Simulation summary

As measured, ZnS (F-43m) has a static permittivity of 8 (cubic, 298 K). DFT (PBE) gives cubic ZnS a static k value of 9.4.
Experimentally, CaSiO3 (wollastonite, P-1) has a static permittivity of 6. DFT (PBE) predicts that CaSiO₃ (space group R3̄c) has a static k value of 21.3.
DFT (PBEsol) gives GaAl₂N₃ (space group Cmc2₁) a static k value of 9.2.
DFT-LDA predicts that La₂LuAlO₆ (space group R3̄) has a static k value of 31.5.
In the lab, TiO2 (rutile, P42/mnm) shows a static permittivity of 100 (static). DFT (PBE) gives TiO2 (space group P6222) a static k value of 8.6.
DFT (PBE) predicts that ScB₂AlN₄ (space group P4̄2m) has a static k value of 17.3.
DFT (PBE) gives hexagonal La₂O₂S (space group P3̄m1) a static k value of 17.5.
PBE+D3(BJ) predicts that HfAsI (space group P3m1) (+1% biaxial strain in the (0001) plane) has a static k value of 20.0.
DFT (r2SCAN) gives In3AlP4 (space group P-43m) (-2.4% biaxial strain in the (001) plane) a static k value of 11.5.
DFT (PBE) predicts that Sc₂GeSiO₇ (space group Cm) (at 8 GPa) has a static k value of 11.4.
DFT (PBE) predicts that ordered CsBr₀.₅I₀.₅ (space group P4/mmm) has a static k value of 9.8.
DFT (PBE) predicts that LiBeP (space group P4/nmm) (+1.5% biaxial strain in the (001) plane) has a static k value of 16.3.
DFT (PBE) gives MgCdZn₂O₄ (space group Amm2) (+1.5% uniaxial strain along [010]) (remark: doubtful) a static k value of 9.8.
DFT (PBEsol) gives MgV₂O₆ (space group C2/m) (at 2 GPa) a static k value of 19.9.
Experiment gives Hf0.5Zr0.5O2 (ferroelectric orthorhombic, Pca21) a static permittivity of 40 (film, 10 nm, C-V measurement). DFT (PBEsol) predicts that ordered Hf₀.₅Zr₀.₅O₂ (space group Cmmm) (+3% biaxial strain in the (001) plane, other dimensions held) has a static k value of 44.3.
DFT (PBEsol) predicts that LiCaP (space group P6̄2m) (+1% biaxial strain in the (0001) plane) (remark: doubtful) has a static k value of 16.4.